Crystal; Space group; expt.; Functional; Remark; Result
AgCrVO₄; P1; -; r2SCAN+U; -; "largest atomic moment 2.46 μB; magnetisation 0.00 T; lead of parallel spins over the best other order -8 meV per magnetic atom"
CaLaFeO₄; P4/nmm; -; r2SCAN+U; -; "largest atomic moment 3.80 μB; magnetisation 0.00 T; lead of parallel spins over the best other order -235 meV per magnetic atom"
Co₈Sn; I4/mmm; -; PBEsol; -; "largest atomic moment 1.46 μB; magnetisation 1.28 T; size of the spin polarisation at Fermi level 59 %; lead of parallel spins over the best other order 81 meV per magnetic atom"
Fe₂AlS₄; Fd3̄m; -; r2SCAN; the magnetic order is undecided; "largest atomic moment 3.64 μB; magnetisation 0.00 T; size of the spin polarisation at Fermi level 0.00 %"
Sc₂WCoOs₄B₂; P4/mbm; -; r2SCAN; the magnetic order is undecided; "largest atomic moment 0.57 μB; magnetisation 0.00 T; size of the spin polarisation at Fermi level 0.00 %; lead of parallel spins over the best other order -1 meV per magnetic atom"
BaFeTe₃; P1; -; r2SCAN; -; "largest atomic moment 2.88 μB; magnetisation 0.00 T; size of the spin polarisation at Fermi level 6 %; lead of parallel spins over the best other order -43 meV per magnetic atom"
L12-ordered CoPt₃; -; ordered moment 1.64 μB (for Co, polarized neutron diffraction), saturation magnetisation 0.377 T; r2SCAN; -; "largest atomic moment 2.30 μB; magnetisation 0.62 T; size of the spin polarisation at Fermi level 8 %; lead of parallel spins over the best other order 50 meV per magnetic atom"
NiSi₂O₅; P1; -; r2SCAN+U; -; "largest atomic moment 1.68 μB; magnetisation 0.00 T; lead of parallel spins over the best other order -71 meV per magnetic atom"
Fe₉Si; P6₃/mmc; -; r2SCAN; -; "largest atomic moment 2.82 μB; magnetisation 2.26 T; size of the spin polarisation at Fermi level 36 %; lead of parallel spins over the best other order 116.6 meV per magnetic atom"
TiTaCr; Cmcm; -; r2SCAN; -; "largest atomic moment 1.94 μB; magnetisation 0.00 T; size of the spin polarisation at Fermi level 0.00 %; lead of parallel spins over the best other order -81 meV per magnetic atom"
Ni₂TiSiO₆; P6₃22; -; r2SCAN+U; -; "largest atomic moment 1.69 μB; magnetisation 0.00 T; lead of parallel spins over the best other order -1 meV per magnetic atom"
CrSn₂O₆; P2₁2₁2; -; r2SCAN+U+rVV10; the magnetic order is undecided; "largest atomic moment 1.97 μB; magnetisation 0.23 T; size of the spin polarisation at Fermi level 100 %; lead of parallel spins over the best other order 0.0 meV per magnetic atom"
CuMgMnPtSe₄; P4/nmm; -; r2SCAN+rVV10; -; "largest atomic moment 4.28 μB; magnetisation 0.00 T; size of the spin polarisation at Fermi level 0.00 %; lead of parallel spins over the best other order -4 meV per magnetic atom"
CaHf₅Pd; P2₁/m; -; r2SCAN; the magnetic order is undecided; "largest atomic moment 0.14 μB; magnetisation 0.02 T; size of the spin polarisation at Fermi level 6 %; lead of parallel spins over the best other order 2 meV per magnetic atom"
Ca₂CoFe₂N₃; Fddd; -; r2SCAN; the magnetic order is undecided; "largest atomic moment 2.50 μB; magnetisation 0.21 T; size of the spin polarisation at Fermi level 100 %; lead of parallel spins over the best other order -244 meV per magnetic atom"
LaTaTcO₆; C2/m; -; r2SCAN; -; "largest atomic moment 1.60 μB; magnetisation 0.00 T; lead of parallel spins over the best other order -61 meV per magnetic atom"
CuB₂O₄ (copper(II) metaborate); Pbam; -; r2SCAN+U+rVV10; -; "largest atomic moment 0.74 μB; magnetisation 0.00 T; lead of parallel spins over the best other order -4 meV per magnetic atom"
CoVWN₄; P3m1; -; r2SCAN; -; "largest atomic moment 2.39 μB; magnetisation 0.01 T; size of the spin polarisation at Fermi level 8 %; lead of parallel spins over the best other order -42 meV per magnetic atom"
Ca₄Cu₂Fe₂O₉; Pmc2₁; -; r2SCAN+U; -; "largest atomic moment 3.72 μB; magnetisation 0.00 T; lead of parallel spins over the best other order -322 meV per magnetic atom"
NiAuO₂(NO₃); P1̄; -; r2SCAN+rVV10; the magnetic order is undecided; "largest atomic moment 0.88 μB; magnetisation 0.06 T; size of the spin polarisation at Fermi level 100 %; lead of parallel spins over the best other order 0.0 meV per magnetic atom"
Au₂VSb; I4/mmm; -; r2SCAN+rVV10; -; "largest atomic moment 2.60 μB; magnetisation 0.00 T; size of the spin polarisation at Fermi level 0.00 %; lead of parallel spins over the best other order -45 meV per magnetic atom"
TiRuO₄; I4₁md; -; r2SCANh; -; "largest atomic moment 1.08 μB; magnetisation 0.00 T; lead of parallel spins over the best other order -130 meV per magnetic atom"
NbCo3P2; Pmn21; -; r2SCAN+rVV10; -; "largest atomic moment 1.59 μB; magnetisation 0.45 T; size of the spin polarisation at Fermi level 89 %; lead of parallel spins over the best other order 14 meV per magnetic atom"
VWCr2; P-3m1; -; r2SCAN; -; "largest atomic moment 2.63 μB; magnetisation 0.00 T; size of the spin polarisation at Fermi level 0.00 %"